Simulation summary

compound; symmetry; system; expt.; theory; cell volume per atom [Å3/atom]
bcc nickel; -; pressure: 2.5 GPa; Ni (Fm-3m) at ambient pressure: volume = 10.94 Å³/atom (293 K, diffraction); MEAM (force field); 11
Mo; Im-3m; -; volume = 15.57 Å³/atom (diffraction); PBEsol; 15
ZrSnSe4; P-3m1; -; -; PBE+D3(BJ); 25
Li2ScAlO4; P-3m1; -; -; SevenNet-0 (machine-learned potential); 11
Ag2TaSbO6; R-3; -; -; PBE; 12
LaY2; P-6m2; -; -; PBE; 34
B2NAs; P-3m1; -; -; rVV10; 12
Cd2SSe; Amm2; -; -; rVV10; 24
SnPtSSe3; Pm; -; -; rev-vdW-DF2; 23
Mo3Al5; Pmmm; -; -; PBEsol; 15
Zintl phase sodium thallide; -; under biaxial strain of +3% in the (110) plane; unstrained NaTl (Fd-3m): volume = 25.97 Å³/atom (diffraction); PBE; 29
Hf2NS; P4/mmm; -; -; PBEsol; 14
trimolybdenum phosphide; I-42m; under biaxial strain of +0.5% in the (001) plane; unstrained Mo3P (I-42m): volume = 14.46 Å³/atom (173 K, diffraction); PET-OMAD-S (machine-learned potential); 14
FeNi6O8; R-3m; -; -; PBE+U; 10
hcp Tm; P63/mmc; -1.5% biaxial strain in the (0001) plane; unstrained Tm (P63/mmc): volume = 30.27 Å³/atom (diffraction); LDA; 27
Ni2AgCuAl2; Amm2; under biaxial strain of +3.6% in the (001) plane; -; AM05; 16
ZB indium phosphide; -; -; volume = 25.27 Å³/atom (diffraction); SCAN; 25
AgGaSSe; P1; P1 atomic arrangement with 67% mixed pairs; -; RPBE; 26
Hf2CoNi2Si4; Imm2; pressure: 5 GPa; -; PBE; 15
NbTaN2; P-6m2; P-6m2 atomic arrangement with 25% mixed pairs; -; r²SCAN; 11
PtNiAl3; P3m1; pressure: 4 GPa; -; r²SCAN; 14
GeScSbTe4; R3m; -; -; rVV10; 31
Pb4S3Te; Cm; -; -; PBEsol; 33
WAg; Cmmm; -; -; PET-OMAD-S (machine-learned potential); 16
PdCoSe2; R-3m; under biaxial strain of -1.2% in the (0001) plane; -; PBEsol; 17
Sc7InN8; P2/m; -; -; PET-OMat-S (machine-learned potential); 12
KVH3; Pm-3m; -; -; PET-OMat-S (machine-learned potential); 12
TaW6; Fmmm; under biaxial strain of +2% in the (010) plane; -; GFN1-xTB (tight binding); 17
Zn2SSe; P-4m2; under biaxial strain of +1.5% in the (001) plane; -; Stillinger-Weber (force field); 22
Al4NP2As; R3m; -; -; PBEsol; 18
In7P6As; R3m; -; -; GFN1-xTB (tight binding); 27
HfTiNb2N4; P2/m; -1% uniaxial strain along [001]; -; LAK; 11